We ran DFT (PBEsol) on In2Ga2AsBi3 [Pmm2] (on the lattice of In2Ga2AsSb3) and found that its density of electronic states g(E) within roughly 0.2 eV on either side of the Fermi level is 0.095 states/eV per atom.
When Sr4Pt [P2/m] is calculated with DFT (PBEsol), the density of electronic states g(E) within roughly 0.2 eV on either side of the Fermi level is 0.662 states/eV per atom, the Voigt–Reuss–Hill shear modulus is 8.33 GPa, the VRH Young's modulus is 21.33 GPa, the Hill-averaged Poisson ratio is 0.280, the polycrystalline P-wave velocity is 2.562 km s⁻¹ and the transverse elastic wave velocity in the polycrystal is 1.416 km s⁻¹.
We ran r2SCAN+SOC on Mg7Sb [P-6m2, hexagonal] and found that its mean atomic volume is 22.6 Å³/atom.
When AuIRb2 [P4/mmm, tetragonal] is calculated with SCAN, the computed min. direct gap is 2.808 eV.
When Al2MgO4 spinel [Fd-3m, cubic] (-4.5% [111] uniaxial strain, lateral dimensions fixed) is calculated with hybrid DFT (HSE06), the computed min. direct gap is 7.404 eV.
We ran r2SCAN+rVV10 on BaIr2Pd [R3m, rhombohedral] and found that its formation energy from the elements is -0.17 eV/atom.
When GaLaPd2 [R-3m, rhombohedral] is calculated with TPSS, the density of electronic states g(E) within roughly 0.2 eV on either side of the Fermi level is 0.574 states/eV per atom and the average electron speed at the Fermi level is 5.377 10⁵ m/s.
We ran MACE-MPA-0 (machine-learned potential) on PbSe3Sn3Te [Amm2, orthorhombic] (remark: doubtful: the cells may differ in a second way, such as a distortion that only some of them made, so their differences needn't come from the stated change) and found that its highest zone-center phonon frequency of the computed cell is 145.7 cm-1 and its excess enthalpy over a mechanical mixture of Cmmm PbSn3Te4 and Cmmm PbSn3Se4 is 9.657 meV/atom.
When F3Pd [R-3c, rhombohedral] is calculated with BLYP, the computed bandgap energy is 0.00 eV.
When ScInS2 [R-3m] is calculated with r2SCAN0, the computed min. direct gap is 2.996 eV.
We ran DFT (PBEsol) on ordered In0.75Ga0.25As [P3m1, trigonal] and found that its computed bandgap energy is 0.00 eV. As measured, In0.75Ga0.25As (alloy, F-43m) has a band gap of 0.57 eV (12 K, band-to-band photoluminescence peak).
When InAl2N3 [P3m1] (+2.25% biaxial strain in the (10-10) plane) is calculated with DFT (PBEsol) (remark: without LO-TO splitting), the highest optical phonon frequency at Γ is 783 cm-1.
When Na3SeO4H [P-43m] is calculated with DFT (r2SCAN), the mean atomic volume is 14.2 Å³/atom.
When N4Sn3 [R-3m, rhombohedral] is calculated with DFT (PBEsol), the min. optical phonon freq. at Γ (imag. as negative) is -79.55 cm-1.
We ran hybrid DFT (HSE06) on MoCu [Amm2] (on the lattice of MoAg) and found that its computed bandgap energy is 0.00 eV.
We ran MACE-MPA-0 (machine-learned potential) on L12 Fe3Pt (biaxially strained by +3% in the (111) plane, cell otherwise fixed) and found that its min. optical phonon freq. at Γ (imag. as negative) is 110.8 cm-1.
When As3MoTaW [R3, rhombohedral] is calculated with DFT (r2SCAN), the density of electronic states g(E) within roughly 0.2 eV on either side of the Fermi level is 0.570 states/eV per atom, the direction-averaged ωp is 4.385 eV, the basal-plane Drude plasma energy ħω_p is 3.773 eV, the ħω_p,c is 5.404 eV, the orientationally averaged ρλ figure of merit is 12.25 10⁻¹⁶ Ω m² and the ρ0λ within the basal plane is 14.94 10⁻¹⁶ Ω m².
We ran DFT (PBEsol) on Nb2TaV3 [R-3m, rhombohedral] and found that its K0 is 197 GPa.
When CsRhSe2 [P-3m1, trigonal] is calculated with DFT (r2SCAN), the formation energy from the elements is -0.81 eV/atom.
We ran CHGNet 0.3.0 (machine-learned potential) on stannite Cu2GeS4Zn [I-42m, tetragonal] (-1% equibiaxial strain in (001)) and found that its min. optical phonon freq. at Γ (imag. as negative) is 55.57 cm-1.
When O6PbSrTe [P312, trigonal] (shear strain of +1.5% between the [0001] and [11-20] directions) is calculated with DFT (PBEsol), the min. optical phonon freq. at Γ (imag. as negative) is 85.81 cm-1, the mean electronic dielectric constant ε∞ is 3.973 and the n_avg (long-wavelength limit, mean over directions) is 1.993.
We ran PET-OMAD-S (machine-learned potential) on cinnabar-type HgTe (+1% equibiaxial strain in (11-20)) and found that its min. optical phonon freq. at Γ (imag. as negative) is 15.35 cm-1.
When CdCu2Se4Si [I-42m, tetragonal] is calculated with DFT (PBEsol), the computed min. direct gap is 0.342 eV.
We ran DFT (r2SCAN) on MgPb7SSe7 [P3m1, trigonal] and found that its formation energy from the elements is -0.64 eV/atom.